Computed values

Within DFT-r2SCAN, monoclinic ZnAgCd2 (Pm) is found to have a volume of 18 Å³/atom. Within M06-SX, B2NP (I-42d) (-1% uniaxial strain along [100]) is found to have a calculated band gap of 3.3 eV. rhombohedral ordered Mg0.5Cd0.25Zn0.25Te (R3m) was studied in DFT-r2SCAN (remark: without LO-TO splitting), where its highest zone-center phonon equals 282 cm-1. Within DFT (LDA), hexagonal Co2Y2Te (P-6m2) is found to have a formation energy of -0.7 eV/atom. Within PET-MAD-S 1.6 (machine-learned potential), scheelite-type lutetium vanadate ((110) in-plane biaxial strain of +1%, no out-of-plane cell relaxation) is found to have an energy relative to the unstrained cell of 2.345 meV/atom and a mean in-plane stress, positive in tension of 3.235 GPa. Within DFT-PBEsol, tetragonal ordered Rb2S0.5Se0.5 (P4/mmm) is found to have an electron effective mass of 0.32 m_e. Within DFT-PBEsol, Mg3SSe2 (Immm) (-2% biaxial strain in the (001) plane) is found to have a calculated band gap of 1.7 eV. Within DFT (LDA), monoclinic ordered CsCdBr0.5Cl2.5 (Cm) (remark: doubtful) is found to have a hole mass (harmonic mean over directions) of 1.795 m_e. Within PET-OMAD-S (machine-learned potential), rhombohedral ordered In0.125Ga0.625Al0.25As (R3m) is found to have a shear modulus (Hill average) of 34.31 GPa, a Young's modulus (Hill average) of 86.94 GPa, an elastic constant C11 of 114.2 GPa, an elastic constant C12 of 39.26 GPa, an elastic constant C13 of 31.81 GPa and an elastic constant C33 of 125.5 GPa. Within PET-MAD-S 1.6+D3(BJ) (machine-learned potential), tetragonal AlGa2YN4 (I-4) is found to have a bulk modulus of 171 GPa. Within DFT-r2SCAN, orthorhombic TiZr2GeO8 (C222) is found to have a lattice constant a of 5.459 Å, a lattice constant b of 10.16 Å, a lattice constant c of 5.459 Å, a density of 4.727 g/cm³ and a mean distance to the nearest neighbour of 1.942 Å. monoclinic AlGaS2Se (Cm) (uniaxially strained by -1.2% along [010]) was studied in DD-PBE0, where its calculated band gap equals 3.1 eV. Within CAM-B3LYP, trigonal Al3NPAs (P3m1) (uniaxially strained by +2% along [1-100]) is found to have a calculated smallest direct gap of 2.899 eV, an energy relative to the unstrained cell of 1.465 meV/atom and a uniaxial stress, positive in tension of 0.024 GPa. Within DFT-HSE06, trigonal Mn3LiS4F2 (P-3m1) is found to have a calculated band gap of 0.0 eV. Within DFT-PBEsol, cubic SnPdLuLi (F-43m) is found to have an elastic constant C44 of 77.72 GPa, a Poisson's ratio (Hill average) of 0.264, a longitudinal speed of sound in a polycrystal of 4.224 km/s, a transverse speed of sound in a polycrystal of 2.391 km/s and an elastic Debye temperature of 303.3 K. monoclinic BaHBrCl (Pm) (-0.5% (001) biaxial strain) was studied in DFT-r2SCAN, where its lowest optical phonon at the zone centre (negative if imaginary) equals 46.47 cm⁻¹, its mean electronic relative permittivity equals 2.995 and its long-wavelength refractive index (mean over directions) equals 1.731. rhombohedral ordered MgSe0.5Te0.5 (R-3m) was studied in SOGGA11, where its calculated smallest direct gap equals 1.536 eV. Within DFT-HSE06, tetragonal AlPd5 (P4/mmm) is found to have a density of states within about 0.2 eV of the Fermi level of 0.651 states/eV per atom. rutile-type zirconium oxide (P = 6 GPa) was studied in HSEsol, where its calculated smallest direct gap equals 5.322 eV. Measurements on ZrO2 (monoclinic, P21/c) at ambient pressure find a smallest direct gap of 5.3 eV (electron energy loss spectroscopy). Within GFN1-xTB (tight binding), Pt7Sn (Fm-3m) is found to have a bulk modulus of 206 GPa. hexagonal TlYSSe (P-6m2) (uniaxially strained by -1.2% along [0001]) was studied in DFT-HSE06, where its volume equals 28 Å³/atom. Within DFT-HSE06, monoclinic ordered BeCdSe1.5S0.5 (Cm) (keeping the Be2Zn2Se3S lattice) is found to have a calculated smallest direct gap of 2.972 eV. Within DFT-HSE06, LaO2 (C2/m) is found to have a calculated smallest direct gap of 5.471 eV. Within r2SCAN+rVV10, CaCd2Zn2Te5 (R3m) (+1.5% uniaxial strain along [0001]) is found to have an energy relative to the unstrained cell of 1.418 meV/atom and a uniaxial stress, positive in tension of 0.913 GPa.